DFT results

Within rMS-RPBEl, rhombohedral double perovskite Ba2BiSbO6 is found to have a mean atomic volume of 16.2 Å³/atom. Experiment gives it a volume of 15.66 Å³/atom (diffraction). tetragonal Pb2Ca2SbBiSe [I4mm] was studied in PET-MAD-S 1.6 (machine-learned potential), where its mean atomic volume equals 33.9 Å³/atom. Within PBEsol, tetragonal LiSr2CuO4 [P4/mmm] is found to have a mean atomic volume of 13.0 Å³/atom. Within PET-OMAD-S+D3(BJ) (machine-learned potential), orthorhombic CS2 (carbon disulfide) [Cmce] (at 1 GPa) (remark: doubtful: it relaxed to a cell whose proportions differ from the given one's by over 8%) is found to have a mean atomic volume of 20.8 Å³/atom. hexagonal CaBi2HfO6 [P-6m2] was studied in HSE06, where its mean atomic volume equals 15.6 Å³/atom. Within MEAM (force field), hexagonal CrFe3 [P-6m2] is found to have a mean atomic volume of 11.8 Å³/atom. orthorhombic Ta4ReWTiMn [Pmm2] was studied in r2SCAN, where its mean atomic volume equals 16.1 Å³/atom. monoclinic ZrTi3Se12 [Cm] was studied in GFN1-xTB (tight binding) (remark: doubtful), where its mean atomic volume equals 19.0 Å³/atom.